DFT results

[r2SCAN] rhombohedral manganese titanate (MnTiO₃) [R3c], under 4 GPa: volumetric strain = -2.119 %
[r2SCAN] monoclinic ZrSSe [P2₁/m] (remark: doubtful: it includes the strain energy of another functional's geometry): formation energy from the elements = -1.7 eV per atom
[PET-MAD-S 1.6 (machine-learned potential)] cubic perovskite CsHgF3 [Pm-3m]: B_0 = 58 GPa
[PW91] Mo6IrPt [Pm-3]: density of states within about 0.2 eV of the Fermi energy = 1.212 states/eV per atom
[vdW-DF-cx] Zn3SeTe2 [P3m1]: harmonic average of the effective mass of holes over crystal directions = 0.206 mₑ
[LDA] hexagonal MoSeTe [P6₃mc], (0001)-plane biaxial strain: -0.8%: V/N = 21 Å^3/atom
[SevenNet-0 (machine-learned potential)] NaPO3 [R-3c], -3% biaxial strain in the (0001) plane: E_strained − E_unstrained = 5.642 meV per atom, direction-averaged in-plane stress σ_ip (positive for tension) = -2.123 GPa
[MACE-MPA-0 (machine-learned potential)] V2MnSi [Fm-3m]: shear modulus (VRH average) = 20.42 GPa, E_VRH = 58.99 GPa, single-crystal elastic constant C11 = 188.4 GPa, single-crystal elastic constant C12 = 170.8 GPa, single-crystal elastic constant C44 = 35.46 GPa, ν_H = 0.444
[PBE0] rhombohedral manganese tin titanium oxide Mn₂SnTiO₆ [R3]: computed E_g = 3.0 eV
[PET-OMat-S (machine-learned potential)] NiAs-type MoN [P63/mmc], +0.75% biaxial strain in the (0001) plane: V/N = 10 Å^3/atom [experimental value: unstrained MoN (P63mc): volume 10.01 Å³/atom (diffraction)]
[PBEsol] chromium selenide Cr₃Se₄, nanosheet: computed E_g = 0.0 eV
[Stillinger-Weber (force field)] sphalerite (zinc sulfide), (001)-plane biaxial strain: -1.5%: V/N = 20 Å^3/atom [experimental value: unstrained ZnS (F-43m): volume 19.84 Å³/atom (diffraction)]